Calculations on EuMg2As2 (P-3m1) with PBE yield an energy of formation of -0.97 eV/atom.
Calculations on Cs2PbSnF6 (Fm-3m) with r2SCAN yield a shear modulus of 18 GPa and a Young's modulus of 47 GPa.
Calculations on CoPd2 (Immm) with PBE yield a largest atomic moment of 2.11 μB, a magnetisation of 0.74 T, a size of the spin polarisation at Fermi level of 71 % and a lead of parallel spins over the best other order of 118 meV per magnetic atom.
Calculations on CeNi5 (P6/mmm) with PBE yield an energy of formation of -0.34 eV/atom. In experiments on it, the formation enthalpy is -168 kJ/mol (by direct synthesis calorimetry).
With r2SCAN+U, we obtain for triclinic nickel metavanadate a density of 4.36 g/cm³ and an energy above competing phases of -1 meV/atom.
With r2SCAN+U+rVV10, we obtain for FeCrBr4 (Fdd2) a net moment of 0.00 μB/atom.
With r2SCAN+U, we obtain for Mn2O(BO3) (P2_1/c) a density of 4.25 g/cm³ and an energy above competing phases of -9 meV/atom.
With HSE06, we obtain for Na2TiS3 (C2/m) a calculated band gap of 2.03 eV.